Simulation summary

Compound	Symmetry	Case	Functional	Remark	Result	experiment
tetragonal TiHfCN	P4/mmm	Zr substituting for Hf (Zr_Hf), +0.5% biaxial strain in the (001) plane (indexed on the ordered cell), 25% Zr doping	DFT-PBE	-	density of states within about 0.4 eV of the Fermi level 0.289 states/eV per atom	-
VWN2	Imm2	(100) surface, 7.0 Å film	BLYP	doubtful: it includes the strain energy of another functional's geometry	surface energy 2.0 J/m²	-
(11-20)-oriented EuGe2-type SrGe2 surface	-	6.3 Å thin film	PET-OMat-S (machine-learned potential)	-	surface energy 0.6 J/m²	-
orthorhombic Li2ScTa intermetallic	Pmm2	-	MACE-MPA-0 (machine-learned potential)	-	shear modulus (Hill average) 20.35 GPa; Young's modulus (Hill average) 53.69 GPa	-
(001)-oriented trirutile ZnSb2O6 surface	-	18.7 Å thin film	PBE+D3(BJ)	-	ionization potential 6.8 eV	-
monoclinic tungsten molybdenum sulfide (WMoS4)	C2/m	-	hybrid DFT (HSE06)	-	calculated smallest direct gap 2.161 eV	WMoS4 (alloy, P63/mmc): smallest direct gap = 1.92 eV (80 K, reflectance)
PbFI	-	Bi substituting for Pb (Bi_Pb) in a sheet, +1.5% in-plane biaxial strain, 1 in 8 substituted	PW91	-	net spin moment of the cell 1 μB; largest spin moment on one atom 0.423 μB	-
rhombohedral Al2CS	R3m	-	DFT-PBEsol	-	hole mass (harmonic mean over directions) 0.481 m_e	-
triclinic Cd3Hg3Se2Te4	P1	Sb substituting for Se (Sb_Se) (site 1 of 2), substitution level 1/4	DFT (LDA)	-	calculated gap between filled and empty levels 0.000 eV	-
ThGeSe	I4/mmm	neutral O interstitial, 30-atom cell, from the pure elements	DFT (r2SCAN)	doubtful: the cells may differ in a second way, such as a distortion that only some of them made, so their differences needn't come from the stated change	defect formation energy -3.2 eV	-
trigonal aluminum indium gallium antimonide (Al2InGa3Sb6)	P31m	-	hybrid DFT (HSE06)	doubtful: it includes the strain energy of another functional's geometry	energy of mixing from InGaSb2 and AlGaSb2 in the P3m1 structure -2.764 meV/atom	-
rhombohedral indium gallium aluminum phosphide (In2GaAlP4)	R3m	-	DFT-PBE	-	lattice constant a 4.052 Å; lattice constant c 39.79 Å	-
LiH	Fm-3m	(001) surface, 10.1 Å film	DFT (r2SCAN)	-	ionization potential 4.3 eV	-
B2 AlRh	-	Cu substituting for Al (Cu_Al), substitution level 1/16	AM05	-	density of states within about 0.4 eV of the Fermi level 0.232 states/eV per atom	-
orthorhombic scandium indium aluminum nitride (ScInAl2N4)	Imma	(110) surface plane, 6.5 Å thin film	MACE-MPA-0 (machine-learned potential)	-	surface energy 0.8 J/m²	-
In2BAs3	Imm2	(100) surface, 7.8 Å film	PW91	-	surface energy 0.4 J/m²	-